Compound; Symmetry; measured; Theory; Remark; Result
Ca₂ZnTe; Fm-3m; -; r²SCAN+rVV10; -; atomic volume 26.8 Å^3/atom
Pd₃PbH; Pm-3m; -; r2SCAN; -; enthalpy of formation -0.23 eV atom⁻¹
ordered Ga₀.₅Al₀.₅Sb; I-42d; -; HSE06; -; net magnetic moment μ 0.00 μB/atom
LiTiO₂; I4₁/amd; -; r2SCAN; -; calculated VBM–CBM gap 0.00 eV
lithium rhenate(VII) (LiReO₄); I4₁/a; -; r²SCAN, of the electrons alone; -; "n 1.741; refractive index anisotropy (Δn) 0.056"
MgZr₃N₄; Pm-3m; -; r2SCAN; -; "calculated density 6.29 g/cm^3; energy above the lowest-energy combination of other phases -18 meV/atom; cohesive energy (E_coh) 6.55 eV atom⁻¹; N(EF) 0.16 per eV per atom"
MoReRh₂; P4/mmm; -; r2SCAN; -; atomic volume 14.3 Å^3/atom
ErNb₃C₄; P2/c; -; r²SCAN with the coupling to phonons; -; electronic specific heat coefficient γ calculated with r2SCAN 11.88 mJ/(mol K²)
RaGe₂Br₆; P4/mmm; -; r²SCAN+rVV10; -; atomic volume 35.9 Å^3/atom
NaLi3I4; R-3m; -; r²SCAN+rVV10; without LO-TO splitting; top zone-centre optical mode 298 1/cm
ZrAsS; P4/nmm; -; PBE; -; net magnetic moment μ 0.00 μB/atom
B2 CoBe; -; -; PBE; -; "largest atom-resolved magnetic moment 0.40 μB; μ0M 0.25 T; absolute DOS spin polarization at EF 59 %; energetic preference for ferromagnetism over the lowest-lying alternative ordering 9 meV per magnetic atom"
MgTe₃; Im-3m; -; r²SCAN, for the best-conducting or the mean polarisation; -; lowest plasmon energy for the most conductive or the average polarisation 16.77 eV
zinc-blende Ge₀.₅Si₀.₅; F-43m; -; r2SCAN; -; high-frequency dielectric constant ε∞ 12.87
LuPaO₄; P4/mmm; -; r2SCAN; -; "calculated density 10.38 g/cm^3; energy above the lowest-energy combination of other phases -126 meV/atom; cohesive energy (E_coh) 7.66 eV atom⁻¹"
Pd₃Be; P4/mmm; -; r2SCAN; -; net magnetic moment μ 0.00 μB/atom
La₃Lu₄Pd₂Ag₃; P4/mmm; -; r2SCAN; -; enthalpy of formation -0.45 eV atom⁻¹
Li₄(BH₄)Cl₃; P31c; -; r²SCAN, of the electrons alone, at long wavelengths; -; "n 1.567; refractive index anisotropy (Δn) 0.005"
Ag2PbSeI2; R3m; -; HSE06 with spin-orbit coupling; -; "overall proportion of CBM spin polarization along one axis from HSE06 50 %; HSE06+SOC band gap indirectness (E_dir − Eg) 0.03 eV; HSE06 VBM valley splitting 0.000 meV"
CdAu2Se4; P-4; -; r²SCAN+rVV10; -; "calculated density 7.53 g/cm^3; energy above the lowest-energy combination of other phases 75 meV/atom; cohesive energy (E_coh) 3.01 eV atom⁻¹"
Sr₂LuNbO₆; P2₁/c; -; r2SCAN; -; atomic volume 13.8 Å^3/atom
rhombohedral perovskite BiAlO₃; -; static permittivity 94.2 (rhombohedral, ceramic, 298 K); r2SCAN; -; static εr 47.6
KLaTe2; R-3m; volume 38.36 Å³/atom (diffraction); r2SCAN; -; atomic volume 39.3 Å^3/atom
Tm₄IrHg₃; P4/mmm; -; r2SCAN; -; atomic volume 22.8 Å^3/atom
TbScNb₂O₈; C2; -; PBEsol; -; atomic volume 11.5 Å^3/atom
ordered W₀.₅Mo₀.₅Se₂; P-6m2; -; r²SCAN+D4; -; atomic volume 22.6 Å^3/atom
Na5LiAl2F12; R3; -; r2SCAN; -; calculated VBM–CBM gap 7.97 eV
dizinc stannate (Zn₂SnO₄); P4₁22; Zn2SnO4 (inverse cubic spinel, Fd-3m): bulk modulus 150 GPa (300 K, high-pressure synchrotron powder XRD); r2SCAN; -; bulk modulus B0 164 GPa
A15 Mo₃Re; -; -; r2SCAN; -; atomic volume 15.6 Å^3/atom
ZrCuSiP; P4/nmm; -; r2SCAN; -; electrical resistivity due to phonon scattering at 300 K along the least resistive direction 12.44 μΩ·cm
Pt4CuAl7; P-43m; -; r2SCAN; -; "solar absorptance αs (flat surface) 22 %; −ε′/ε″ (532 nm) 1.61; spectral reflectance at 532 nm 74 %; visible light transmission (VLT) at 10 nm film thickness 39 %; variation of reflectance R with polarisation at 532 nm 0 points"
LiTbMo₂O₈; C2; -; r2SCAN; -; atomic volume 12.3 Å^3/atom